First-principles data

When a monoclinic Zn3SSeTe(010) slab (Cm) (8.2 Å thin film) is calculated with HSE06@PBE, the theoretical Eg is 2.90 eV.

When a wurtzite cadmium(II) selenide(10-10) slab (3.8 Å thin film) is calculated with DFT (PBEsol), the electron affinity is 4.00 eV. Measurements on CdSe (hexagonal, P63mc) find an electron affinity of 4.95 eV.

When Nb2MoSi6 (C222) is calculated with rSCAN, the N(E) within ~0.4 eV of EF is 0.294 states/eV per atom.

When Ag_{Cu} in monoclinic AlCuSiSe4 (C2) (1 out of 6) is calculated with DFT (PBE) (remark: doubtful), the N(E) within ~0.4 eV of EF is 0.290 states/eV per atom.

We ran DFT (PBEsol) on the (0001) surface of Ru (elemental ruthenium) (12.7 Å thin film) and found that its average distance from each atom to its closest neighbor is 2.584 Å, its film thickness (nucleus to nucleus) is 10.46 Å and its smallest interatomic separation is 2.560 Å.

When a B1 lead monoselenide(110) slab (13.2 Å thin film) is calculated with DFT (PBE), the theoretical Eg is 0.96 eV. Measurements on bulk PbSe (Fm-3m) find a band gap of 0.27 eV (powder, diffuse reflectance).

When Bi_{Mg} in cubic Mg8SiGe3 (Pm-3m) (1 out of 16) is calculated with SevenNet-0 (machine-learned potential), the substitution energy is 1.20 eV.

When a freestanding sheet of monoclinic Ge2Sb4SeTe7 (Cm) (2-layer stack) is calculated with optB88-vdW, the theoretical Eg is 0.00 eV.

When the (110) surface of fcc Ir (Fm-3m) (16.3 Å film) is calculated with optB88-vdW, the N(E) within ~0.2 eV of EF is 1.175 states/eV per atom.

When N_{i}^{0} in GaN (gallium mononitride) (36-atom supercell, Ga-rich conditions) is calculated with DFT (PBE) (remark: doubtful: it includes the strain energy of another functional's geometry), the energy of formation is 6.53 eV.

We ran PBE+D3(BJ) on a freestanding sheet of ε-indium(II) selenide (3-layer stack) and found that its average distance from each atom to its closest neighbor is 2.656 Å, its separation of the outermost nuclei along the surface normal is 21.97 Å and its average interlayer spacing is 8.301 Å.

When the (111) surface of Pd (palladium) (13.4 Å thin film) is calculated with DFT (LDA), the N(E) within ~0.2 eV of EF is 2.207 states/eV per atom.

When Al_{Ga} in trigonal GaIn3Se2S2 (P3m1) (1-in-4 doping, with -3% equibiaxial strain parallel to (0001)) is calculated with PBE+D3(BJ) (remark: doubtful), the substitution energy is -0.22 eV.

When cubic Sc4ZnMgO8 (F-43m) is calculated with DFT (PBE) (remark: doubtful: it includes the strain energy of another functional's geometry), the E_f is -3.09 eV per atom.

When a rhombohedral CdBe3S3Se(11-20) slab (R3m) (9.0 Å thin film) is calculated with PET-OMat-S (machine-learned potential), the surface energy γ is 0.11 J m-2.

When V_{Ge}^{0} in monoclinic SnGeO4 (P2/c) (relative to the pure elements, supercell of 24 atoms) is calculated with DFT (PBEsol), the energy of formation is 11.91 eV.

We ran DFT (PBEsol) on a rocksalt chromium(III) nitride(110) slab (Fm-3m) (4.3 Å thin film) (remark: not the ground state) and found that its average distance from each atom to its closest neighbor is 1.985 Å, its film thickness (nucleus to nucleus) is 2.846 Å and its smallest interatomic separation is 1.949 Å.

When rhombohedral AlGa4P4As (R3m) is calculated with WC, the mh* (harmonic average over directions) is 0.216 m_e.

We ran hybrid DFT (HSE06) on a B4 magnesium monoxide(11-20) slab (13.2 Å thin film) and found that its electron affinity is 2.04 eV. When MgO (rocksalt, Fm-3m) is measured, the electron affinity is 0.85 eV (300 K).

We ran DFT (PBEsol) on a tetragonal Al2CuCo(110) slab (P4/mmm) (12.2 Å thin film) (remark: doubtful: it includes the strain energy of another functional's geometry) and found that its surface energy γ is 1.81 J m-2.

We ran PET-OMat-S+D3(BJ) (machine-learned potential) on a sheet of In3Se2S (Cm) (2 layers) and found that its cleaving energy is 0.32 J m-2.

When the (11-20) surface of rhombohedral Al2O3 (aluminum(III) oxide) (R3m) (4.5 Å thin film) is calculated with DFT (r2SCAN), the valence band maximum below the vacuum level is 6.65 eV.

When Ti_{Sc} (site 1 of 3) in rhombohedral In2Sc5N7 (R-3m) (with 20% titanium) is calculated with DFT (PBE) (remark: doubtful), the total spin magnetic moment of the cell is 0.111 μB and the max. atomic spin moment ms is 0.059 μB.

When V_{C}^{0} in orthorhombic Ge2Si5C (Pmm2) (periodic cell with 32 atoms) is calculated with PBE+D3(BJ), the N(E) within ~0.4 eV of EF is 0.173 states/eV per atom.